DFT results

CdHgSeTe (Pmm2, No. 25), Br substituting for Te (Br_Te), 25% Br doping by revTPSS -> calculated gap between filled and empty levels 0.000 eV
GeN4O2Si2Zr (P1, No. 1) by DFT-PBE -> mean distance from Zr to its 4 nearest neighbours 2.043 Å
wurtzite GaN, (10-10) slab, 8.4-Å-thick slab by HSE06@PBE -> electron affinity 3.87 eV; vs observed: electron affinity 4.06 eV ((10-10) face, scanning tunnelling spectroscopy in vacuum)
monoclinic GaInO3, (001) slab, 17.7-Å-thick slab by DFT-PBEsol -> surface energy 1.44 J/m2
InGa2AlSb4 (Cm) by DFT-r2SCAN -> bulk modulus 52 GPa
hexagonal GaTe, ultrathin sheet, 4-layer by r2SCAN+D3(BJ) -> electron affinity 4.19 eV
LaY (P3m1, No. 156) by SevenNet-0 (machine-learned potential) -> volume 34.9 Å³/atom
F6K2Rh, (10-10) surface slab, roughly 10 Å in thickness, outermost K sites occupied by Na by DFT-PBEsol -> net magnetic moment 0.11 μB/atom
GeSiTi2 (P21/m, No. 11), (010) slab, 9.1-Å-thick slab by DFT-PBEsol -> density of states within about 0.2 eV of the Fermi level 0.542 states/eV per atom
Al5P3Sb2 (I-4m2, No. 119), (100) slab, 4.1-Å-thick slab by HSE06+D3(BJ) -> electron affinity 3.49 eV
Mo2SSe3 (P3m1), Bi substituting for Mo (next to 6 Se), 1 in 8 by PBE+D3(BJ) -> calculated widest gap near the Fermi level 0.203 eV, calculated gap between filled and empty levels 0.000 eV
GeSi3C3Sn (P3m1), neutral Sn-on-Ge antisite, 32-atom cell, from the pure elements by optB86b-vdW (remark: doubtful: it includes the strain energy of another functional's geometry) -> formation energy 0.84 eV
O2PbZn (P21/m, No. 11), (010) slab, 16.5-Å-thick slab by DFT-r2SCAN (remark: doubtful: the cells may differ in a second way, such as a distortion that only some of them made, so their differences needn't come from the stated change) -> ionization energy 5.03 eV
Ge2Si (I-4m2), (100) surface, 4.0 Å film, hydrogen-capped by vdW-DF2 -> ionization energy 5.27 eV
Co2CuNi (I4/mmm, No. 139), (100) slab, 6.9-Å-thick slab by WC -> net magnetic moment 1.03 μB/atom
CoSiTi (P-62m, No. 189), (10-10) slab, 15.6-Å-thick slab by DFT-PBE -> density of states within about 0.2 eV of the Fermi level 0.926 states/eV per atom
Mo3VS7Se (P3m1), Cr substituting for Mo (site 3 of 3), 11.1% Cr by rev-vdW-DF2 -> lattice constant a 3.174 Å, lattice constant c 24.50 Å, mean distance from the doped site to its 6 nearest neighbours 2.329 Å, change in volume per atom -0.876 %
Au (Im-3m, No. 229), (111) slab, 12.4-Å-thick slab by DFT-PBE -> surface energy 0.86 J/m2; vs observed: Au (fcc, Fm-3m): mean surface energy 1.4 J/m² (solid surface tension)
CGeSn2 (R3m, No. 160) by MACE-MPA-0 (machine-learned potential) -> elastic constant C44 23.21 GPa
Mg3CdZn2O6 (P3m1) by DFT-PBE -> calculated widest gap near the Fermi level 0.845 eV, calculated gap between filled and empty levels 0.845 eV
t-HfO2, (101) slab, 8.8-Å-thick slab by PBE0@PBE -> calculated band gap 6.88 eV; vs observed: bulk HfO2 (phase not stated): band gap 5.8 eV (approximate value)
CoPdNi (P3m1) by PET-OMat-S (machine-learned potential) -> shear modulus (Hill average) 81.42 GPa, Young's modulus (Hill average) 212.5 GPa, elastic constant C11 314.2 GPa, elastic constant C12 131.6 GPa, elastic constant C13 102.4 GPa, elastic constant C33 334.0 GPa
KMnS2 (C2/c), (001) surface, 7.3 Å film by DFT-PBE -> largest spin moment on one atom 2.934 μB
PbSe2Ta (P-6m2, No. 187), (11-20) slab, 8.5-Å-thick slab by DFT (LDA) -> mean distance to the nearest neighbour 2.616 Å, distance between the film's outermost nuclei 7.113 Å, shortest distance between two atoms 2.439 Å
BiIn (P4/nmm, No. 129) by DFT-PBEsol -> lattice constant a 4.893 Å, lattice constant c 4.868 Å; vs observed: a = 4.959, c = 4.84 Å (15 K, quoted from Kubiak and Janczak)
CdO (Fm-3m), (110) surface, 6.7 Å film by DFT-HSE06 -> calculated band gap 0.65 eV; vs observed: CdO (Fm-3m): optical gap 2.29 eV (polycrystal, direct, Burstein-shifted, electron concentration 0.9 to 1.6e20 cm-3, photocurrent quantum yield spectra)
α-Bi2Se3, ultrathin sheet, 2-layer by r2SCAN+rVV10 -> ionization energy 5.80 eV
NbO8TaY2 (C2, No. 5), neutral antisite Nb on the Y sublattice (Nb_Y) (site 1 of 2), supercell size: 24 atoms, reference: pure elements by SevenNet-l3i5 (machine-learned potential) -> formation energy 5.58 eV
Ru3Cu (P-6m2) by PET-OMAD-S (machine-learned potential) -> lowest optical phonon at the zone centre (negative if imaginary) 110.9 cm⁻¹
GeO4Si (C2/m, No. 12) by PBE+D3 -> calculated band gap 3.81 eV
tetragonal S2Si (I-42d, No. 122) by DFT-PBEsol -> formation energy -0.67 eV/atom; vs observed: S2Si (Ibam): formation enthalpy -250.6 kJ/mol (298 K)
Co2Pd, (001) surface slab, t_film ≈ 12 Å, surface ∥ parent {110}_cubic, outermost Co → Mn by DFT-PBEsol -> net magnetic moment 1.78 μB/atom